First-principles data

r2SCAN predicts that Cr-site Mn (MnCr) in TaNb₂CrN₂ in P4/nmm (on 1 of 8 sublattice sites) has a substitution energy of 0.3 eV. PBEsol gives a (10-10) film of ZrTiMn4 (about 12 Å thick, with Co for the outermost Mn) (remark: doubtful) a density of states within about 0.2 eV of the Fermi level of 1.329 states/eV per atom, a spin polarisation near the Fermi level of -5.84 % and a largest spin moment on one atom of 1.150 μB. PBEsol gives a neutral Zr vacancy (VZr) in ordered SrZr₀.₅Ti₀.₅O₃ in C2/m (supercell size: 40 atoms) (remark: doubtful: the moment doesn't fit the electron count, so bands are partly filled on this k-mesh) a net spin moment of the cell of 3.778 μB and a largest spin moment on one atom of 0.437 μB. r²SCAN+rVV10 gives a neutral Sb vacancy (VSb) in Sc₃Sb₂S in P3̄m1 (24-atom host supercell, chemical potentials taken from the elemental phases) (remark: doubtful: it includes the strain energy of another functional's geometry) a defect formation energy of 3.2 eV. r2SCAN predicts that Ga6N3P2As in C222 has an energy of formation of -0.4 eV/atom. PBEsol gives Au₃CuIn in Pmmn an energy of formation of -0.1 eV/atom. MACE-MPA-0 (machine-learned potential) gives a neutral Pd-on-Mg antisite (PdMg) in ordered Mg₀.₅Zn₀.₅Pd in P4/mmm (32-atom host supercell, chemical potentials taken from the elemental phases) (remark: doubtful: it relaxed to a cell whose proportions differ from the given one's by over 8%) a defect formation energy of 0.8 eV. r2SCAN gives a neutral Pt-on-Pd antisite (PtPd) (site 1 of 2) in CrPtPd₆ in P4/mmm (32-atom host supercell, chemical potentials taken from the elemental phases) a defect formation energy of -0.2 eV. SevenNet-l3i5 (machine-learned potential) predicts that neutral O at an interstitial site (Oᵢ) in Pd₈Ga₂Ge in Immm (33-atom host supercell, chemical potentials taken from the elemental phases) has a defect formation energy of -0.4 eV. r2SCAN gives the (010) surface of Pd3Cu2In in Cmmm (18.5 Å film) a density of states within about 0.2 eV of the Fermi level of 0.274 states/eV per atom. LDA gives an atomically thin sheet of aluminium thiophosphate (AlPS₄) in C2/m (3-layer slab) an electron affinity of 4.2 eV. PBEsol predicts that K substituting for Sr in BaSr2O in Fd-3m (1 in 16) (remark: doubtful) has a substitution energy of 1.2 eV. revTPSS gives Ga-site In (InGa) (site 3 of 3) in Ga₅AlN₅As in P3 (with 20% indium) an onset of strong absorption (10 per μm) of 3.026 eV, a reflectance at 589 nm of 24.73 %, a refractive index at 589 nm of 2.963, an extinction coefficient at 589 nm of 0.198, a refractive index at 193 nm of 2.326 and an extinction coefficient at 193 nm of 1.869. r2SCAN gives the (110) surface plane of Nb₅Mo₄Al in P4/mmm (film thickness 4.6 Å) a density of states within about 0.2 eV of the Fermi level of 1.080 states/eV per atom. HSEsol predicts that O-site P (PO) (site 3 of 3) in copper(II) titanate (CuTiO₃) in P1̄ (on 1 of 18 sublattice sites) has a calculated gap between filled and empty levels of 1.194 eV, a net spin moment of the cell of 1 μB and a largest spin moment on one atom of 0.726 μB. PBEsol+DMFT predicts that tetragonal spinel GeCu₂O₄ has a largest lasting moment of a d shell in the paramagnet of 0.857 μB and a largest instantaneous moment of a d shell of 0.939 μB. optB88-vdW predicts that the (001) surface plane of LaPdSn₂ in Cmcm (film thickness 6.9 Å) has a density of states within about 0.2 eV of the Fermi level of 0.899 states/eV per atom. PBEsol predicts that Li₂InSbSe₄ in I4̄m2 has a density of states within about 0.4 eV of the Fermi level of 0.153 states/eV per atom, a highest zone-centre vibration of the computed cell of 215.1 cm⁻¹, a shear modulus (Hill average) of 30.54 GPa, a Young's modulus (Hill average) of 75.39 GPa, a Poisson's ratio (Hill average) of 0.234 and a longitudinal speed of sound in a polycrystal of 4.091 km/s. PET-OMat-S+D3(BJ) (machine-learned potential) gives BeHgZnTe₃ in Imm2 a shear modulus (Hill average) of 21.91 GPa, a Young's modulus (Hill average) of 57.26 GPa, a Poisson's ratio (Hill average) of 0.307, a longitudinal speed of sound in a polycrystal of 3.477 km/s, a transverse speed of sound in a polycrystal of 1.835 km/s and an elastic Debye temperature of 201.2 K. PBEsol gives L10 CoPt a density of states within about 0.4 eV of the Fermi level of 1.172 states/eV per atom, a spin polarisation near the Fermi level of -53.84 % and a largest spin moment on one atom of 1.864 μB. Experiment gives CoPt (P4/mmm) an ordered moment of 1.7 μB (for Co, on a powder). r2SCAN predicts that Bi-site Be (BeBi) (6-fold site) in β-bismuth orthoniobate (on 1 of 4 sublattice sites) (remark: doubtful: it includes the strain energy of another functional's geometry) has a substitution energy of -0.5 eV. PBEsol gives the (110) surface plane of Heusler MgNi₂In (film thickness 6.5 Å) a density of states within about 0.2 eV of the Fermi level of 0.648 states/eV per atom. SOGGA predicts that Co-site Ni (NiCo) (11-fold site) in CaCo₆As₄ in P6̄m2 (on 1 of 18 sublattice sites) has a density of states within about 0.4 eV of the Fermi level of 0.673 states/eV per atom. MACE-MPA-0 (machine-learned potential) predicts that MgNi₆P₄ in P6̄m2 has an elastic constant C44 of 40.15 GPa, a highest zone-centre vibration of the computed cell of 358.9 cm⁻¹, a Poisson's ratio (Hill average) of 0.344, a longitudinal speed of sound in a polycrystal of 5.851 km/s, a transverse speed of sound in a polycrystal of 2.857 km/s and an elastic Debye temperature of 418.6 K.